DFT (r2SCAN) run on Ga4Al4P5As3 in Cm, Sn_{P} (site 2 of 5), 1-in-10 replacement (remark: doubtful: the moment doesn't fit the electron count, so bands are partly filled on this k-mesh) finished: calculated widest band gap in the vicinity of the Fermi level = 0.691 eV, calculated electronic gap between occupied and empty levels = 0.000 eV
HSE06@PBE run on layered hexagonal aluminum nitride, (10-10) facet, 5.7-Å-thick slab finished: CBM depth below vacuum = 2.94 eV [expt.: AlN (P63mc): electron affinity 1.9 eV]
HSE06@PBE run on Janus SnSSe, two-dimensional crystal, 1-layer slab finished: calculated VBM–CBM gap = 1.60 eV [expt.: SnSSe (alloy, P-3m1): band gap 1.59 eV (nanostructure, diffuse reflectance)]
r²SCAN+rVV10 run on Cu3Ni in Pm-3m, (111) facet, 8.2-Å-thick slab (remark: doubtful: it includes the strain energy of another functional's geometry) finished: surface energy per unit area = 2.02 J/m²
EAM (force field) run on D023 zirconium trialuminide in I4/mmm, (100) facet, 10.0-Å-thick slab finished: surface energy per unit area = 1.03 J/m²
DFT (LDA) run on MgAlInS4 in Imma (remark: doubtful: it includes the strain energy of another functional's geometry) finished: enthalpy of formation = -1.12 eV atom⁻¹
DFT (r2SCAN) run on CoNiSi4 in P4/mmm, v_{Ni}^{0}, 24-atom simulation cell, with respect to the elemental phases finished: formation enthalpy = 2.86 eV
HSE06@PBE run on In2SeS in R3m, two-dimensional crystal, 3 monolayers (remark: doubtful) finished: valence band maximum below the vacuum level = 6.34 eV